Computed values

At the GGA-PBE level, ordered W0.5Mo0.5Se2 (space group Pmma) shows a calculated largest spacing between adjacent energy levels near the Fermi level of 0.767 eV and a calculated HOMO-LUMO gap of 0.767 eV. As measured, W0.5Mo0.5Se2 (monolayer, P63/mmc) has an optical gap of 1.57 eV (monolayer, 300 K, photoluminescence).
At the GGA-PBEsol level, a Li atom occupying a Ru lattice site in full-Heusler TiRu2Al (1 of 16 replaced) shows an a-axis lattice constant of 6.027 Å, a mean dopant–neighbour distance over the 8 closest atoms of 2.646 Å and a per-atom volume change ΔV/V_0 of 0.162 %.
According to DFT-LDA, a freestanding sheet of 3R-molybdenum(IV) selenide (layer count 3) has an electron band mass of 0.64 mₑ.
At the SCAN level, α-gallium sesquioxide (space group R-3c) shows a calculated band gap of 3.36 eV. Experimentally, it has a band gap of 5.1 eV (α, corundum).
According to HSE, neutral antisite Bi on the Sb sublattice (next to 1 Se and 5 Te) in ordered BiSbSe0.5Te2.5 (space group P1) (30 atoms/cell) has a calculated largest spacing between adjacent energy levels near the Fermi level of 0.703 eV and a calculated HOMO-LUMO gap of 0.703 eV.
According to r²SCAN, LaPt2Si2 (space group Cmme) has a density of states within about 0.4 eV of the Fermi energy of 0.457 states/eV per atom.
According to GGA-PBE, MgHg2 (space group I4/mmm) has an enthalpy of formation of -0.13 eV atom⁻¹. As measured, it has a formation enthalpy of -60.5 kJ/mol, or -0.209 eV/atom (298 K, Knudsen effusion mass spectrometry).
According to PBE+D3(BJ), a freestanding sheet of germanium disulphide (GeS2) (space group P42/nmc) (layer count 2) has a calculated band gap of 1.25 eV. As measured, bulk GeS2 (phase not stated) has a band gap of 3.4 eV.
According to DFT-LDA, GaB3Sb2P2 (space group Cmm2) (remark: doubtful: the k-mesh, or the interpolation on it, may be too coarse) has a Hill shear modulus of 83.21 GPa, a Hill Young's modulus E_H of 200.0 GPa, a polycrystalline Poisson's ratio ν (Hill average) of 0.202, an empirical Vickers hardness estimate of 12.56 GPa, a speed of sound (longitudinal, polycrystalline) of 6.547 km/s and an isotropic aggregate V_S of 4.001 km/s.
At the GGA-PBE level, the (001) surface of B1 caesium chloride (thickness t = 10.3 Å) shows an ionization potential (IP) of 5.80 eV. Experiment gives CsCl (Pm-3m) an ionisation energy of 7.71 eV (photoelectric threshold).
At the PBE+D3(BJ) level, a freestanding sheet of Ga6SeS5 (space group Cm) (1-layer) (remark: doubtful) shows an electron affinity of 3.91 eV.
At the optB88-vdW level, the (010) surface of ordered Hf0.5Ti0.5Si (space group Pmc21) (thickness t = 15.4 Å) shows a density of states within about 0.2 eV of the Fermi energy of 0.615 states/eV per atom.